Relaxed structures from a DFT study of Sb on Se's site in As2Se3 (C2/m)

They can include metastable forms and reference structures, such as a clean host or a free molecule. Learned potentials proposed many of the starting structures, and made any amorphous part.

A periodic cell (As20SbSe29, charge -1), relaxed in r2SCAN+rVV10:
50
Lattice="-0.8078 0 9.4708 6.8407 -9.333 0.0162 6.8407 9.333 0.0162" pbc="T T T"
Se 5.057 -5.572 0.347
Se 4.997 -1.853 0.295
Se 11.903 0.001 0.348
Se 5.003 1.855 0.291
Se 5.061 5.575 0.345
As 2.591 -1.848 1.229
As 2.591 1.85 1.229
As 9.576 0.002 1.328
As 9.579 -3.746 1.353
As 9.574 3.75 1.354
Se 7.102 -7.453 2.696
Se 7.102 -3.688 2.733
Se 7.113 -0.001 2.705
Se 7.097 3.689 2.73
Se 7.095 7.458 2.701
Se 10.317 -1.838 3.245
Se 3.455 -0.001 3.213
Se 10.311 1.842 3.24
Se 3.413 -3.812 3.299
Se 3.419 3.809 3.301
As 1.222 -0.001 4.033
As 8.051 -5.548 4.117
As 8.074 -1.848 4.098
As 8.069 1.848 4.095
As 8.047 5.548 4.117
As 4.827 -1.85 5.335
As 4.828 1.85 5.336
As 4.792 -5.571 5.405
As 11.668 0.002 5.439
As 4.785 5.572 5.398
Se 9.419 -3.708 6.331
Se 2.606 -1.853 6.281
Se 2.608 1.854 6.283
Se 9.422 3.709 6.332
Se 9.455 0.001 6.357
Se 5.851 -0.002 6.632
Se 5.813 7.432 6.746
Se 5.815 -7.43 6.753
Se 5.783 -3.713 6.767
Se 5.783 3.714 6.763
As 3.285 0.001 8.094
As 3.401 -3.683 8.212
As 10.218 -1.886 8.201
As 10.216 1.887 8.2
As 3.407 3.682 8.209
Sb 0.736 0.001 9.028
Se 7.859 -5.584 9.216
Se 7.889 -1.878 9.202
Se 7.887 1.873 9.201
Se 7.855 5.587 9.212

A periodic cell (As20SbSe29, charge +1), relaxed in r2SCAN+rVV10:
50
Lattice="-0.8078 0 9.4708 6.8407 -9.333 0.0162 6.8407 9.333 0.0162" pbc="T T T"
Se 12.262 0.001 0.242
Se 5.124 -5.447 0.32
Se 5.354 -1.853 0.307
Se 5.357 1.852 0.301
Se 5.124 5.447 0.317
As 9.556 -3.732 1.223
As 2.031 -1.902 1.22
As 2.031 1.904 1.217
As 9.553 3.735 1.232
As 9.405 0.001 1.337
Se 7.3 -0.001 2.588
Se 7.12 -7.334 2.834
Se 7.151 -3.666 2.841
Se 7.148 3.664 2.835
Se 7.12 7.335 2.836
Se 10.381 -1.862 3.287
Se 10.376 1.862 3.29
Se 3.486 -3.748 3.365
Se 3.498 0.002 3.366
Se 3.49 3.748 3.37
As 8.183 -1.915 4.184
As 8.173 1.91 4.178
As 8.098 -5.521 4.263
As 8.1 5.518 4.263
As 1.566 -0.004 4.697
As 4.534 -5.483 5.124
As 4.561 1.864 5.135
As 4.54 5.486 5.127
As 4.576 -1.857 5.159
As 11.784 0.003 5.36
Se 2.412 -1.883 6.202
Se 2.41 1.877 6.201
Se 9.31 -3.664 6.297
Se 9.31 3.666 6.301
Se 9.587 0.001 6.436
Se 5.813 -7.399 6.65
Se 5.59 -3.706 6.676
Se 5.553 0 6.728
Se 5.588 3.707 6.673
Se 5.813 7.402 6.65
As 10.437 -1.883 8.037
As 10.437 1.889 8.041
As 3.629 -3.615 8.312
As 3.632 3.613 8.306
As 3.779 -0.002 8.415
Sb 0.241 0 8.975
Se 7.679 -5.519 9.232
Se 7.978 -1.869 9.182
Se 7.978 1.868 9.182
Se 7.681 5.519 9.236

A periodic cell (As20SbSe29, atomic moments summing to 0.6 μB), relaxed in r2SCAN+rVV10:
50
Lattice="-0.8078 0 9.4708 6.8407 -9.333 0.0162 6.8407 9.333 0.0162" pbc="T T T"
Se 5.046 -5.603 0.334
Se 5.008 -1.876 0.304
Se 11.868 0.002 0.324
Se 5.015 1.88 0.3
Se 5.052 5.607 0.332
As 2.655 -1.905 1.242
As 2.65 1.901 1.24
As 9.565 -3.727 1.337
As 9.551 0.001 1.336
As 9.556 3.725 1.332
Se 7.111 -7.463 2.725
Se 7.087 -3.715 2.734
Se 7.102 -0.001 2.698
Se 7.078 3.718 2.737
Se 7.105 7.461 2.734
Se 10.297 -1.842 3.22
Se 10.292 1.85 3.216
Se 3.416 -3.76 3.262
Se 3.483 -0.004 3.251
Se 3.423 3.768 3.276
As 8.036 -5.56 4.125
As 8.061 -1.854 4.089
As 1.247 -0.001 4.076
As 8.055 1.852 4.088
As 8.029 5.561 4.128
As 4.831 -1.834 5.336
As 4.83 1.837 5.335
As 4.816 -5.551 5.415
As 11.662 0.001 5.419
As 4.803 5.554 5.404
Se 9.418 -3.734 6.302
Se 2.617 -1.844 6.301
Se 9.437 0.005 6.327
Se 2.616 1.846 6.304
Se 9.426 3.737 6.298
Se 5.86 0 6.634
Se 5.804 7.456 6.745
Se 5.813 -7.458 6.753
Se 5.789 -3.713 6.784
Se 5.785 3.718 6.776
As 3.294 0.004 8.103
As 3.411 -3.702 8.188
As 10.193 -1.88 8.183
As 10.194 1.878 8.185
As 3.415 3.7 8.189
Sb 0.76 0 9.11
Se 7.866 -5.596 9.223
Se 7.87 -1.886 9.202
Se 7.867 1.879 9.197
Se 7.864 5.598 9.219

A periodic cell (As20SbSe29, charge +2, atomic moments summing to 0.7 μB), relaxed in r2SCAN+rVV10 with forces of up to 0.16 eV/Å left:
50
Lattice="-0.8078 0 9.4708 6.8407 -9.333 0.0162 6.8407 9.333 0.0162" pbc="T T T"
Se 12.389 -0.001 0.247
Se 5.078 -5.491 0.28
Se 5.07 -1.854 0.272
Se 5.07 1.855 0.269
Se 5.079 5.494 0.28
As 9.588 -3.696 1.326
As 2.321 -1.851 1.348
As 9.42 0.002 1.28
As 9.584 3.7 1.326
As 2.318 1.85 1.352
Se 7.302 0 2.477
Se 7.169 -7.393 2.833
Se 7.178 -3.709 2.79
Se 7.176 3.708 2.787
Se 7.169 7.394 2.832
Se 10.35 -1.857 3.24
Se 3.408 -0.001 3.158
Se 10.348 1.86 3.24
Se 3.504 -3.756 3.318
Se 3.507 3.755 3.321
As 8.128 -1.889 4.098
As 8.124 1.889 4.096
As 8.184 -5.524 4.292
As 1.318 -0.004 4.253
As 8.184 5.523 4.291
As 4.687 -5.548 5.275
As 4.641 -1.934 5.287
As 4.64 1.939 5.285
As 4.685 5.549 5.273
As 11.678 0.001 5.38
Se 2.452 -1.894 6.212
Se 2.453 1.893 6.215
Se 9.367 -3.633 6.313
Se 9.369 3.634 6.316
Se 9.515 0.001 6.422
Se 5.791 -7.394 6.674
Se 5.654 -3.721 6.692
Se 5.654 3.725 6.691
Se 5.791 7.397 6.673
Se 5.588 -0.001 6.829
As 10.385 -1.909 8.11
As 10.386 1.908 8.112
As 3.335 -3.651 8.242
As 3.332 3.648 8.243
As 3.652 0 8.268
Sb 0.383 0 9.077
Se 7.937 -1.875 9.197
Se 7.936 1.873 9.195
Se 7.781 -5.561 9.282
Se 7.782 5.56 9.28

A periodic cell (As20SbSe29, charge -1), relaxed in r2SCAN+rVV10:
50
Lattice="-0.8078 0 9.4708 6.8407 -9.333 0.0162 6.8407 9.333 0.0162" pbc="T T T"
Se 4.983 -5.628 0.296
Se 5.032 -1.887 0.328
Se 11.824 0 0.322
Se 5.031 1.881 0.331
Se 4.987 5.628 0.3
As 9.489 -3.738 1.263
As 9.501 0.003 1.334
As 9.483 3.745 1.253
As 2.809 -1.842 1.436
As 2.799 1.842 1.424
Se 7.047 -3.757 2.729
Se 7.054 -0.003 2.747
Se 7.042 3.755 2.73
Se 7.073 -7.494 2.756
Se 7.071 7.489 2.76
Se 3.434 -3.766 3.181
Se 10.28 -1.868 3.184
Se 10.277 1.865 3.18
Se 3.434 3.759 3.185
Sb 3.638 0.003 3.291
As 8.025 -5.609 4.077
As 8.068 -1.893 4.09
As 8.066 1.89 4.086
As 8.025 5.605 4.078
As 1.102 -0.001 4.196
As 4.881 -5.599 5.44
As 4.808 -1.813 5.368
As 11.739 -0.001 5.44
As 4.818 1.837 5.385
As 4.866 5.598 5.433
Se 9.466 -0.003 6.247
Se 9.445 3.714 6.249
Se 9.437 -3.721 6.255
Se 2.592 -1.861 6.281
Se 2.595 1.862 6.287
Se 5.832 0.002 6.713
Se 5.814 -7.491 6.827
Se 5.811 -3.791 6.768
Se 5.812 3.79 6.769
Se 5.811 7.482 6.819
As 3.306 -3.753 8.166
As 10.151 -1.856 8.173
As 3.311 0.001 8.212
As 10.152 1.853 8.169
As 3.305 3.75 8.175
Se 7.869 -5.55 9.142
Se 7.824 -1.848 9.142
Se 7.824 1.837 9.14
Se 7.865 5.543 9.132
Se 1.059 -0.002 9.21

A periodic cell (As20SbSe29, charge +1), relaxed in r2SCAN+rVV10 with forces of up to 0.13 eV/Å left:
50
Lattice="-0.8078 0 9.4708 6.8407 -9.333 0.0162 6.8407 9.333 0.0162" pbc="T T T"
Se 5.035 -5.612 0.247
Se 5.08 -1.913 0.331
Se 11.855 0.001 0.27
Se 5.043 5.672 0.312
Se 4.921 1.886 0.38
As 2.539 1.785 0.985
As 9.562 -3.745 1.235
As 2.777 -1.841 1.223
As 9.526 -0.027 1.436
As 9.54 3.738 1.376
Se 6.775 -7.492 2.649
Se 7.025 7.527 2.693
Se 7.064 -3.814 2.762
Se 7.136 -0.033 2.809
Se 7.134 3.773 2.751
Se 3.446 -3.598 3.217
Se 10.326 -1.956 3.192
Sb 3.44 0.476 3.349
Se 10.306 1.872 3.265
Se 3.299 3.27 3.276
As 7.8 -5.753 4.044
As 0.839 0.084 4.096
As 8.059 1.87 4.148
As 8.047 5.696 4.088
As 8.145 -1.967 4.165
As 4.729 -5.597 5.392
As 4.939 -1.832 5.406
As 11.607 -0.001 5.432
As 5.063 1.841 5.533
As 4.962 5.579 5.465
Se 9.521 -3.808 6.196
Se 2.692 -1.763 6.22
Se 9.36 -0.027 6.305
Se 9.351 3.788 6.311
Se 2.767 1.869 6.357
Se 5.683 -7.466 6.78
Se 5.772 -3.772 6.761
Se 5.765 7.502 6.834
Se 5.954 -0.044 6.855
Se 5.932 3.819 6.919
As 3.426 -0.007 8.074
As 3.406 3.741 8.126
As 3.4 -3.749 8.158
As 10.21 -1.855 8.174
As 10.131 1.871 8.215
Se 7.883 -5.497 8.948
Se 1.061 -0.097 8.91
Se 7.843 -1.929 9.298
Se 7.804 1.892 9.332
Se 7.884 5.653 9.278

A periodic cell (As20SbSe29, atomic moments summing to 0.6 μB), relaxed in r2SCAN+rVV10:
50
Lattice="-0.8078 0 9.4708 6.8407 -9.333 0.0162 6.8407 9.333 0.0162" pbc="T T T"
Se 5.001 -5.634 0.298
Se 5.053 -1.892 0.317
Se 11.813 0.002 0.324
Se 5.055 1.897 0.32
Se 4.992 5.639 0.303
As 9.51 -3.731 1.311
As 2.763 -1.867 1.291
As 9.495 0 1.349
As 2.771 1.884 1.305
As 9.52 3.73 1.318
Se 7.062 -7.503 2.716
Se 7.044 -3.769 2.728
Se 7.058 3.768 2.73
Se 7.065 7.504 2.715
Se 7.047 0.002 2.763
Se 3.431 -3.717 3.204
Se 10.261 -1.878 3.189
Se 10.27 1.867 3.192
Se 3.424 3.721 3.192
Sb 3.635 0.003 3.317
As 8.01 -5.628 4.062
As 8.041 -1.892 4.097
As 8.052 1.893 4.102
As 8.019 5.63 4.065
As 1.054 0.001 4.16
As 4.839 -5.611 5.439
As 4.812 -1.798 5.373
As 11.707 -0.003 5.45
As 4.817 1.788 5.372
As 4.859 5.61 5.45
Se 9.426 -3.737 6.287
Se 2.607 -1.85 6.305
Se 9.425 -0.003 6.262
Se 2.611 1.855 6.301
Se 9.413 3.734 6.29
Se 5.853 -0.003 6.721
Se 5.777 -7.494 6.823
Se 5.795 -3.823 6.783
Se 5.802 3.821 6.794
Se 5.783 7.496 6.832
As 3.372 -3.752 8.148
As 3.374 3.752 8.145
As 10.143 -1.86 8.183
As 3.377 0 8.167
As 10.146 1.86 8.185
Se 7.88 -5.598 9.17
Se 7.816 -1.875 9.189
Se 1.082 -0.002 9.162
Se 7.818 1.879 9.198
Se 7.882 5.593 9.182

A periodic cell (As20SbSe29, charge -1), relaxed in r2SCAN+rVV10 with forces of up to 0.18 eV/Å left:
50
Lattice="-0.8078 0 9.4708 6.8407 -9.333 0.0162 6.8407 9.333 0.0162" pbc="T T T"
Se 4.988 -5.571 0.314
Se 4.987 -1.836 0.318
Se 11.81 0 0.338
Se 4.986 1.835 0.316
Se 4.988 5.571 0.316
As 2.592 -1.751 1.239
As 2.591 1.751 1.237
As 9.489 0 1.313
As 9.519 -3.837 1.382
As 9.516 3.834 1.383
Se 7.071 -3.775 2.726
Se 7.021 -0.002 2.697
Se 7.071 3.772 2.722
Se 7.014 -7.482 2.794
Se 7.015 7.48 2.794
Se 3.435 -3.707 3.145
Se 3.388 0 3.131
Se 3.434 3.702 3.142
Se 10.24 -1.884 3.206
Se 10.238 1.878 3.207
As 7.981 -1.887 4.04
As 7.977 1.882 4.039
As 8.096 -5.664 4.12
As 1.167 -0.001 4.094
As 8.097 5.661 4.12
As 4.853 -5.643 5.4
As 11.63 -0.001 5.384
As 4.856 5.641 5.402
As 5.039 -1.953 5.492
As 5.044 1.949 5.495
Se 2.724 -1.883 6.17
Se 2.728 1.883 6.169
Se 9.448 -3.732 6.285
Se 9.388 -0.001 6.288
Se 9.445 3.73 6.286
Se 5.786 -7.506 6.748
Se 5.788 7.505 6.748
Se 5.852 -3.845 6.82
Se 5.854 3.842 6.824
Sb 6.104 -0.004 7.091
As 3.29 -3.733 8.129
As 3.291 3.726 8.128
As 10.125 -1.878 8.21
As 3.6 -0.003 8.178
As 10.128 1.874 8.211
Se 7.83 -5.613 9.123
Se 7.829 5.606 9.126
Se 7.815 -1.9 9.204
Se 0.904 -0.003 9.164
Se 7.816 1.895 9.207

A periodic cell (As20SbSe29, charge +1), relaxed in r2SCAN+rVV10 with forces of up to 0.15 eV/Å left:
50
Lattice="-0.8078 0 9.4708 6.8407 -9.333 0.0162 6.8407 9.333 0.0162" pbc="T T T"
Se 4.936 -5.642 0.335
Se 4.934 5.642 0.336
Se 5.043 -1.898 0.365
Se 11.565 0 0.417
Se 5.043 1.899 0.366
As 9.439 -3.764 1.334
As 2.721 -1.858 1.302
As 9.3 -0.002 1.261
As 2.719 1.858 1.301
As 9.44 3.763 1.333
Se 7.032 -7.496 2.623
Se 7.031 7.496 2.622
Se 7.034 -3.758 2.79
Se 7.035 3.758 2.785
Se 3.384 -3.756 3.082
Se 10.26 -1.864 3.104
Se 10.261 1.861 3.104
Se 3.385 3.754 3.081
Se 3.39 -0.001 3.223
Se 6.809 0 3.475
As 7.977 -5.667 4.008
As 1.129 -0.001 3.999
As 7.976 5.666 4.006
As 8.22 -2.05 4.29
As 8.217 2.049 4.283
As 4.822 -2.119 5.385
As 4.827 2.116 5.387
As 4.937 -5.662 5.492
As 11.806 -0.001 5.452
As 4.939 5.658 5.494
Se 9.505 0 6.143
Sb 6.313 -0.003 6.183
Se 9.483 -3.783 6.262
Se 2.66 -1.849 6.331
Se 2.663 1.848 6.33
Se 9.482 3.781 6.265
Se 5.845 -7.501 6.858
Se 5.86 -3.831 6.855
Se 5.862 3.829 6.858
Se 5.846 7.498 6.857
As 3.458 -0.003 8.119
As 3.345 -3.708 8.229
As 10.064 -1.906 8.187
As 10.063 1.902 8.187
As 3.345 3.703 8.23
Se 1.21 -0.002 9.005
Se 7.848 -5.649 9.146
Se 7.745 -1.894 9.085
Se 7.745 1.891 9.086
Se 7.849 5.646 9.146

A periodic cell (As20SbSe29, atomic moments summing to 0.6 μB), relaxed in r2SCAN+rVV10 with forces of up to 0.14 eV/Å left:
50
Lattice="-0.8078 0 9.4708 6.8407 -9.333 0.0162 6.8407 9.333 0.0162" pbc="T T T"
Se 4.991 -5.612 0.304
Se 5.011 -1.869 0.348
Se 11.812 0 0.294
Se 5.012 1.863 0.348
Se 4.991 5.611 0.306
As 9.51 -3.791 1.35
As 2.654 -1.823 1.279
As 9.49 -0.002 1.331
As 2.655 1.818 1.277
As 9.507 3.786 1.352
Se 7.042 -7.503 2.72
Se 7.063 -3.76 2.701
Se 7.055 -0.005 2.72
Se 7.064 3.755 2.701
Se 7.043 7.501 2.722
Se 3.411 -3.695 3.129
Se 3.411 3.693 3.127
Se 10.254 -1.885 3.201
Se 3.412 0 3.159
Se 10.253 1.876 3.202
As 8.037 -5.643 4.06
As 8.014 -1.886 4.067
As 1.192 -0.001 4.08
As 8.011 1.877 4.066
As 8.038 5.639 4.063
As 4.857 -5.63 5.428
As 11.627 -0.003 5.393
As 4.863 5.624 5.43
As 5.025 -1.945 5.541
As 5.029 1.938 5.544
Se 9.444 -3.762 6.268
Se 2.748 -1.836 6.272
Se 9.363 -0.003 6.258
Se 2.751 1.834 6.274
Se 9.438 3.758 6.267
Se 5.771 -7.51 6.761
Se 5.774 7.505 6.761
Se 5.856 -3.841 6.856
Se 5.86 3.834 6.86
Sb 6.125 -0.007 7.053
As 3.32 -3.754 8.164
As 10.123 -1.866 8.191
As 3.514 -0.004 8.201
As 10.123 1.862 8.193
As 3.322 3.748 8.163
Se 1.039 -0.003 9.087
Se 7.835 -5.602 9.152
Se 7.809 -1.881 9.193
Se 7.808 1.875 9.197
Se 7.833 5.596 9.154

A periodic cell (As20SbSe29, charge +3), relaxed in r2SCAN+rVV10 with forces of up to 0.18 eV/Å left:
50
Lattice="-0.8078 0 9.4708 6.8407 -9.333 0.0162 6.8407 9.333 0.0162" pbc="T T T"
Se 5.002 -5.689 0.321
Se 11.836 0.022 0.313
Se 4.999 5.732 0.327
Se 5.127 -2.063 0.735
Se 5.125 2.106 0.731
As 9.462 -3.6 1.307
As 9.463 3.65 1.308
As 2.737 -2.032 1.425
As 9.496 0.022 1.369
As 2.737 2.068 1.421
Se 7.023 -3.752 2.714
Se 7.019 3.79 2.717
Se 6.99 -7.474 2.797
Se 7.069 0.022 2.762
Se 6.986 7.519 2.793
Se 3.334 -3.642 3.16
Se 10.246 -1.906 3.196
Se 10.251 1.944 3.194
Se 3.328 3.686 3.155
Se 3.463 0.017 3.403
As 7.861 -5.59 4.104
As 8.028 -1.859 4.092
As 8.034 1.9 4.093
As 7.861 5.633 4.096
As 1.177 0.02 4.177
As 4.828 -1.83 5.245
As 4.836 1.887 5.254
As 4.963 -5.55 5.524
As 11.769 0.02 5.487
As 4.96 5.596 5.525
Se 9.485 0.019 6.205
Se 2.601 -1.912 6.272
Se 5.954 0.024 6.348
Se 2.603 1.956 6.272
Se 9.515 3.86 6.349
Se 9.51 -3.816 6.352
Se 5.874 -3.668 6.786
Se 5.876 3.713 6.791
Se 5.813 -7.481 6.931
Se 5.809 7.52 6.935
Sb 2.259 0.022 7.982
As 3.422 -3.848 8.215
As 10.175 -1.804 8.19
As 10.184 1.842 8.189
As 3.416 3.892 8.22
As 4.771 0.02 8.953
Se 7.918 -5.609 9.189
Se 7.801 -1.812 9.206
Se 7.807 1.855 9.209
Se 7.918 5.652 9.188

A periodic cell (As20SbSe29, charge +1), relaxed in r2SCAN+rVV10:
50
Lattice="-0.8078 0 9.4708 6.8407 -9.333 0.0162 6.8407 9.333 0.0162" pbc="T T T"
Se 4.937 -1.868 0.246
Se 4.907 1.802 0.198
Se 5.081 5.539 0.33
Se 5.013 -5.558 0.395
Se 11.859 0.066 0.431
As 2.668 2.039 1.038
As 9.639 -3.601 1.264
As 2.561 -1.99 1.314
As 9.518 0.047 1.367
As 9.527 3.701 1.404
Se 7.039 -0.033 2.673
Se 7.066 -3.744 2.781
Se 7.04 3.672 2.762
Se 7.123 7.46 2.779
Se 7.103 -7.367 2.859
Se 10.27 -1.84 3.166
Se 3.512 -0.018 3.233
Se 3.387 -3.805 3.283
Se 10.239 1.794 3.251
Se 3.546 3.725 3.312
As 8.013 -1.878 4.064
As 1.317 0.043 4.126
As 7.979 1.819 4.097
As 8.047 -5.57 4.209
As 8.006 5.553 4.168
As 4.606 5.222 5.084
As 4.848 -1.866 5.328
As 4.745 1.647 5.277
As 4.772 -5.52 5.396
As 11.967 0.145 5.639
Se 2.588 -1.897 6.243
Se 2.526 1.829 6.239
Se 9.445 -3.704 6.302
Se 9.379 3.685 6.316
Se 9.644 -0.014 6.381
Se 5.712 3.613 6.596
Se 5.811 -0.079 6.689
Se 5.888 -7.224 6.841
Se 5.729 -3.715 6.797
Se 6.269 7.916 7.102
As 3.394 3.754 8.037
As 3.142 -0.149 8.071
As 3.359 -3.752 8.233
As 10.377 -1.742 8.227
As 10.15 1.939 8.203
Se 7.864 -5.518 9.083
Se 8.007 -1.859 9.096
Sb 0.569 -0.115 9.171
Se 7.854 1.897 9.179
Se 7.8 5.528 9.271

A periodic cell (As20SbSe29, atomic moments summing to 0.6 μB), relaxed in r2SCAN+rVV10 with forces of up to 0.14 eV/Å left:
50
Lattice="-0.8078 0 9.4708 6.8407 -9.333 0.0162 6.8407 9.333 0.0162" pbc="T T T"
Se 5.063 -5.597 0.343
Se 5.002 -1.884 0.302
Se 11.874 -0.03 0.335
Se 5.013 1.855 0.28
Se 5.052 5.558 0.334
As 2.63 -1.947 1.282
As 9.557 -0.027 1.337
As 2.584 1.86 1.28
As 9.574 3.675 1.326
As 9.564 -3.741 1.361
Se 7.145 -7.488 2.739
Se 7.091 -0.015 2.695
Se 7.101 -3.718 2.753
Se 7.095 3.684 2.76
Se 7.145 7.393 2.761
Se 10.313 -1.841 3.227
Se 3.497 -0.042 3.247
Se 10.309 1.817 3.219
Se 3.455 -3.802 3.267
Se 3.442 3.768 3.306
As 8.072 -1.861 4.09
As 1.287 -0.033 4.11
As 8.061 1.818 4.088
As 8.071 -5.546 4.166
As 8.072 5.509 4.171
As 4.804 -1.837 5.349
As 4.801 1.799 5.344
As 4.797 -5.574 5.412
As 11.676 -0.031 5.425
As 4.746 5.534 5.381
Se 9.37 -3.729 6.302
Se 2.578 -1.876 6.297
Se 2.569 1.822 6.295
Se 9.422 3.694 6.304
Se 9.45 -0.009 6.365
Se 5.871 -0.016 6.636
Se 5.837 -7.491 6.747
Se 5.798 7.408 6.738
Se 5.762 -3.723 6.793
Se 5.738 3.693 6.767
As 3.266 0 8.116
As 3.418 -3.702 8.219
As 10.199 -1.912 8.184
As 10.215 1.845 8.181
As 3.401 3.663 8.228
Sb 0.733 -0.032 9.1
Se 7.878 -1.915 9.2
Se 7.886 1.853 9.175
Se 7.851 5.563 9.244
Se 7.832 -5.613 9.268

A periodic cell (As20SbSe29, atomic moments summing to 0.6 μB), relaxed in r2SCAN+rVV10 with forces of up to 0.19 eV/Å left:
50
Lattice="-0.8078 0 9.4708 6.8407 -9.333 0.0162 6.8407 9.333 0.0162" pbc="T T T"
Se 5.027 -1.817 0.208
Se 5.026 1.818 0.209
Se 5.081 -5.513 0.346
Se 12.022 0 0.329
Se 5.08 5.515 0.349
As 9.595 -3.721 1.345
As 2.481 -1.867 1.274
As 9.604 0.002 1.341
As 2.479 1.865 1.274
As 9.594 3.723 1.342
Se 7.19 0 2.63
Se 7.155 -7.424 2.727
Se 7.116 -3.667 2.747
Se 7.116 3.667 2.744
Se 7.157 7.423 2.73
Se 3.466 0 3.204
Se 3.458 -3.796 3.295
Se 10.346 -1.834 3.257
Se 10.345 1.836 3.254
Se 3.456 3.795 3.299
As 8.095 -1.845 4.086
As 1.289 -0.003 4.113
As 8.094 1.846 4.083
As 8.098 -5.502 4.167
As 8.102 5.498 4.169
As 4.707 -1.876 5.321
As 4.706 1.879 5.323
As 4.755 -5.582 5.372
As 11.698 0 5.418
As 4.753 5.582 5.369
Se 9.395 -3.666 6.327
Se 2.506 -1.887 6.251
Se 2.505 1.887 6.257
Se 9.398 3.666 6.328
Se 9.511 0.001 6.423
Se 5.841 -7.427 6.725
Se 5.718 -3.711 6.747
Se 5.719 3.713 6.746
Se 5.842 7.426 6.721
Se 5.572 -0.001 6.79
As 3.39 -3.692 8.221
As 10.288 -1.879 8.183
As 3.266 0.003 8.151
As 10.288 1.878 8.183
As 3.387 3.694 8.222
Sb 0.591 -0.001 9.067
Se 7.948 -1.864 9.195
Se 7.946 1.862 9.193
Se 7.818 5.559 9.248
Se 7.818 -5.559 9.25

A periodic cell (As40SbSe59, atomic moments summing to 0.6 μB), relaxed in r2SCAN+rVV10:
100
Lattice="-13.6814 0 -0.0324 -6.0329 9.333 -9.487 -6.0329 -9.333 -9.487" pbc="T T T"
Se -13.87 0.002 -18.691
As -16.214 0.004 -17.704
Se -11.84 -1.86 -16.264
Se -18.671 0.003 -16.308
Se -11.841 1.861 -16.266
Se -15.447 -1.865 -15.831
Se -22.281 -0.003 -15.846
Se -15.439 1.846 -15.83
As -10.847 -3.733 -14.898
As -17.686 -1.849 -14.915
As -10.836 0.002 -14.891
As -17.68 1.857 -14.918
As -10.854 3.738 -14.897
As -20.902 -1.867 -13.668
As -20.894 1.854 -13.674
As -14.132 3.766 -13.652
As -14.124 -3.769 -13.633
As -14.084 -0.001 -13.615
Se -9.493 -5.6 -12.686
Se -16.335 -3.719 -12.67
Se -9.462 -1.846 -12.68
Se -16.314 -0.004 -12.688
Se -9.453 1.852 -12.692
Se -16.341 3.722 -12.669
Se -9.495 5.603 -12.69
Se -19.861 -0.007 -12.378
Se -13.106 -5.604 -12.262
Se -19.942 -3.732 -12.255
Se -13.079 -1.876 -12.271
Se -13.089 1.887 -12.283
Se -19.943 3.726 -12.256
Se -13.108 5.6 -12.272
As -8.767 -0.006 -10.887
As -8.714 -7.463 -10.813
As -15.551 -5.608 -10.816
As -8.684 -3.72 -10.798
As -15.553 -1.874 -10.81
As -15.557 1.868 -10.821
As -8.682 3.717 -10.809
As -15.552 5.599 -10.824
As -8.715 7.462 -10.82
Se -17.898 -5.61 -9.852
Se -17.898 -1.874 -9.867
Sb -11.312 0.005 -9.946
Se -17.899 1.868 -9.869
Se -17.897 5.602 -9.854
Se -11.053 -7.455 -9.824
Se -11.063 -3.74 -9.816
Se -11.064 3.739 -9.825
Se -11.058 7.453 -9.831
Se -14.687 -7.465 -9.195
Se -7.832 -5.599 -9.185
Se -14.691 -3.738 -9.175
Se -7.866 -1.869 -9.205
Se -14.716 -0.003 -9.163
Se -7.866 1.876 -9.205
Se -14.689 3.737 -9.184
Se -7.838 5.603 -9.188
Se -14.686 7.469 -9.198
As -10.238 -1.873 -8.285
As -10.229 1.895 -8.285
As -17.031 -7.463 -8.226
As -10.169 -5.594 -8.185
As -17.035 -3.735 -8.223
As -17.059 0 -8.221
As -17.032 3.736 -8.227
As -10.179 5.612 -8.2
As -17.028 7.466 -8.228
Se -12.639 -5.606 -6.788
Se -5.825 -3.73 -6.773
Se -12.634 -1.885 -6.786
Se -5.835 0.005 -6.761
Se -12.633 1.893 -6.787
Se -5.821 3.736 -6.775
Se -12.646 5.612 -6.791
Se -16.271 -5.594 -6.367
Se -16.277 -1.861 -6.367
Se -16.273 1.856 -6.367
Se -16.264 5.587 -6.37
Se -9.415 -3.76 -6.281
Se -9.415 0.009 -6.33
Se -9.433 3.744 -6.291
As -11.645 -3.748 -5.393
As -4.825 -1.865 -5.398
As -11.629 0.004 -5.425
As -4.821 1.874 -5.399
As -11.659 3.757 -5.39
As -14.915 -3.74 -4.148
As -8.092 -1.86 -4.149
As -14.913 -0.004 -4.145
As -8.087 1.851 -4.145
As -14.912 3.728 -4.144
Se -10.311 -1.866 -3.191
Se -3.462 0.001 -3.183
Se -10.308 1.87 -3.191
Se -13.911 -1.87 -2.779
Se -7.074 -0.003 -2.777
Se -13.907 1.863 -2.779
As -9.523 -0.002 -1.337
Se -11.865 -0.005 -0.364
